formula; space group; case; method; remark; result; lab value
SiC₆As₂H₁₈Cl₄; P2₁/c; (001) surface; r2SCAN+rVV10; -; surface energy per unit area 0.12 J/m2; -
Co3Al3Si4; Im-3m; (111) surface; RPBE; -; "DFT (RPBE) adsorption energy for H* -0.257 eV; RPBE-calculated adsorption energy E_ads for CO -1.64 eV; DFT-RPBE adsorption energy of atomic hydrogen minus that of CO 1.38 eV"; -
LiMgPtAl; F-43m; -; r²SCAN; -; V/N 14.9 Å³/atom; -
Ga₂Ti₂O₇; P2₁/c; -; r²SCAN; -; "rigidity modulus 30 GPa; elastic modulus 80 GPa"; -
CdIn₂Se₄; I-42m; (001) surface; r²SCAN; -; surface energy per unit area 0.43 J/m2; -
Hf5O2; C2/c; (22-1) surface; r²SCAN; -; vacuum work function 3.82 eV; -
Ca₃Zn₂P₄; C2/m; -; QSGW with the vertex; -; "QP energy gap at the vertex-corrected QSGW level 0.43 eV; minimum direct band gap from QSGW with vertex corrections 0.46 eV"; -
Sr₂GaNbO₆; I4/m; (001) surface; r2SCAN+rVV10; -; surface energy per unit area 1.48 J/m2; -
nickeline (NiAs); P63/mmc; -; r²SCAN; -; bulk modulus B0 149 GPa; -
SO₂F₂; P4₁2₁2; P(S) center; the study of a defect (r2SCAN+rVV10, along one configuration coordinate); -; "defect emission linewidth (FWHM) at T = 300 K 0.74 eV; Huang–Rhys parameter S of the defect center 13.5"; -
CaFe2O4-type SrY₂O₄; -; site: Sr; an estimate of Ce³⁺'s light (PBEsol ΔSCF and a learned potential's force constants, scaled to measurement); -; estimated Ce³⁺ 5d→4f emission energy 2.56 eV; -
BiCuOSe; P4/nmm; -; a search for surface states (r2SCAN); may differ on a face or cut of like energy; "calculated energy depth to which empty surface states extend into the bandgap 0.00 eV; calculated energy by which filled surface states extend into the bandgap 0.40 eV; calculated part of the energy gap Eg taken up by surface states 0.40 eV"; -
galena (PbS); Fm-3m; -; HSE06; -; calculated band gap 0.81 eV; band gap 0.41 eV (direct)
Al₈C₃N₄; R-3m; -; r²SCAN; -; "rigidity modulus 115 GPa; elastic modulus 285 GPa"; -
W₂Mo₅; R-3m; -; RPBE; -; "DFT (RPBE) adsorption energy for H* -0.64 eV; DFT (RPBE) adsorption energy for N* -1.60 eV; hydrogen adsorption energy minus nitrogen adsorption energy calculated with the RPBE functional 0.96 eV"; -
Sc₇Sb₂Te₂; Imm2; -; r²SCAN; -; V/N 23.9 Å³/atom; -
Ta₅C₄; C2/m; -; r²SCAN; -; formation enthalpy -0.69 eV/atom; -
GdO(NO2); Aem2; -; r2SCAN+rVV10; -; formation enthalpy -1.98 eV/atom; -
Sr₇CoRh₈Te₈O₄₈; P1; -; HSE06; -; "theoretical density 5.45 g/cc; energy relative to the most stable decomposition products 5 meV atom⁻¹"; -
chalcopyrite ZnSiP₂; -; -; derived from HSE06+D3, and from the study of doping limits (r2SCAN, against HSE06's band edges); -; energy span from the hole-doping limit to the electron-doping limit 2.03 eV; -
Al₂GeSe; I-42d; -; derived from HSE06, and from the study of doping limits (r2SCAN, against HSE06's band edges); -; energy span from the hole-doping limit to the electron-doping limit 1.14 eV; -
keutschite (AgCu₂AsS₄); -; (102) surface; r²SCAN; -; surface energy per unit area 0.38 J/m2; -
CePd₂Ga₃; P6/mmm; -; r²SCAN; -; formation enthalpy -0.78 eV/atom; -
MnFe₄Ga; P3m1; -; r²SCAN; -; "theoretical density 8.01 g/cc; energy relative to the most stable decomposition products 111 meV atom⁻¹; cohesive energy per atom 4.11 eV/atom; DOS(EF) 0.49 per eV per atom"; -